First-principles data

germanium nitride (space group #220) by GGA-PBEsol → volume 11.3 Å³/atom
KCu₃S₃ (space group #189) by r²SCAN → volume 27.8 Å³/atom
IrTeI (space group #12) by vdW-DF3-opt2 → volume 27.3 Å³/atom
lead fluoroiodide (space group #129) by r²SCAN+rVV10 → volume 26.3 Å³/atom [experimental value: volume 26.33 Å³/atom (293 K, diffraction)]
CuPt-type GaSb₀.₅As₀.₅ by r²SCAN → volume 25.8 Å³/atom
MoO3 (space group Pc) by r²SCAN → volume 13.5 Å³/atom [experimental value: MoO3 (Pnma): volume 12.68 Å³/atom (diffraction)]
NbNCl₂ (space group #44) by r²SCAN+rVV10 → volume 21.2 Å³/atom
RbInSi₂S₆ (space group #145) by r²SCAN+rVV10 → volume 24.6 Å³/atom
LiCdP (space group #186) by r²SCAN → volume 18.9 Å³/atom
SrCaNF (space group #216) by r²SCAN → volume 17.0 Å³/atom
MoAs (space group I41md) by r²SCAN+rVV10 → volume 16.1 Å³/atom
Hg₂Nb₄O₅ (space group #123) by r²SCAN → volume 15.7 Å³/atom
PdBrCl (space group #4) by rev-vdW-DF2 → volume 24.0 Å³/atom
rubidium diuranate (space group #12) by r²SCAN → volume 18.7 Å³/atom [experimental value: Rb2U2O7 (P21/c): volume 17.53 Å³/atom (diffraction)]
InSnTeI (space group #31) by vdW-DF3-opt2 → volume 33.9 Å³/atom
Li₃(NH₂)₂Br (space group #71) by r²SCAN → volume 11.6 Å³/atom